Simulation summary

Task: estimate the PET-OMat-S (machine-learned potential) result for In3AuNd [I4mm, tetragonal].
Answer: single-crystal elastic constant C44 3.42 GPa and Poisson's ratio (Voigt–Reuss–Hill average) 0.422

Task: estimate the r2SCAN+rVV10 result for AlSbSe2Te [P3m1].
Answer: volume per atom 25.8 Å³/atom

Task: estimate the evGW@r2SCAN result for SnZnAsP [I212121, orthorhombic] (+1.2% [100] uniaxial strain).
Answer: calculated minimum vertical band gap 1.123 eV

Experimentally, unstrained SeO2 (P42/mbc) has a refractive index of 1.76 (at 589 nm).
Task: estimate the r2SCAN+D4 result for SeO2 [Pmc21, orthorhombic] (biaxial ε∥ = +1.5%, (100) plane).
Answer: energy at which optical absorption first reaches 10 per micrometre 4.603 eV, R at 589 nm 11.91 %, optical constant n at 589 nm 2.054, absorption index k at 589 nm 0.000, optical constant n at 193 nm 2.131 and absorption index k at 193 nm 1.236

Measurements on SnSe (Fm-3m) find a volume of 27.27 Å³/atom (diffraction).
Q: What does r2SCAN+rVV10 give for SnSe [I4/mmm]?
A: The volume per atom is 28.5 Å³/atom.

Task: estimate the r²SCAN result for ordered K0.25Rb0.75I [Cmmm, orthorhombic].
Answer: shear sound speed (polycrystalline) 1.303 km s⁻¹ and elastic Debye temperature θD 118.0 K

Q: What does PET-OMat-S (machine-learned potential) give for Ti4Sn3SrO12 [Amm2, orthorhombic] (-0.5% [010] uniaxial strain)?
A: The elastic strain energy is 0.140 meV per atom and the applied uniaxial stress (σ > 0 for tension) is -0.607 GPa.

Q: What does HSE give for CaSrRb2AsP [Pm, monoclinic]?
A: The calculated energy band gap is 1.82 eV.

Task: estimate the HSE result for CsCl-type AlPd (with the lattice vectors of PdGa).
Answer: mean density of states in a window of roughly ±0.2 eV centred on EF 0.261 states/eV per atom, avg. Fermi velocity vF 11.94 10⁵ m/s, Hill shear modulus 52.09 GPa, VRH Young's modulus 139.2 GPa, single-crystal elastic constant C11 182.9 GPa and single-crystal elastic constant C12 121.0 GPa

Q: What does TM give for Pd5WTe [P4/mmm, tetragonal] (remark: doubtful: it includes the strain energy of another functional's geometry)?
A: The ΔHf is -0.03 eV/atom.

Measurements on C10F8 (P21/c) find a volume of 11.76 Å³/atom (100 K, diffraction).
Q: What does HSE06+D3(BJ) give for C10F8 [P21/c, monoclinic]?
A: The volume per atom is 12.8 Å³/atom.

Q: What does vdW-DF2 give for Cd4ZnS5 [R3m] (+2.4% biaxial strain in the (0001) plane, other dimensions held)?
A: The hole conductivity effective mass (directional harmonic mean) is 0.311 m0.